First-principles data

Compound, Symmetry, Case, Method, Remark, Maximum zone-center phonon frequency (no LO-TO splitting) [1/cm], measured
GeSi5, Imm2, at 6 GPa, PBEsol, without LO-TO splitting, 533, -
tetragonal rutile SnO2, -, +3% biaxial strain in the (001) plane, PBE, without LO-TO splitting, 637, "unstrained SnO2 (rutile, P42/mnm): highest zone-centre phonon 779.5 cm⁻¹ (powder, 80 K, Raman spectroscopy)"
rutile-type SiO2, -, at 5 GPa, revPBE+D3(BJ), without LO-TO splitting, 955, "SiO2 (rutile (stishovite), P42/mnm) at ambient pressure: highest zone-centre phonon 967 cm⁻¹ (Raman scattering)"
marcasite-type RuP2, Pnnm, -3% biaxial strain in the (100) plane, CHGNet 0.3.0 (machine-learned potential), without LO-TO splitting, 340, -
Sn2GeSi, P3m1, -, PET-MAD-S 1.6 (machine-learned potential), without LO-TO splitting, 332, -
HgZnSTe, Pmm2, +4.5% shear strain between [100] and [001], Stillinger-Weber (force field), without LO-TO splitting, 418, -
Si2GeO6, C2, +0.8% biaxial strain in the (010) plane, rigid-ion Morse (force field), without LO-TO splitting, 1050, -
Sc6InN7, R-3m, -, SevenNet-0 (machine-learned potential), without LO-TO splitting, 638, -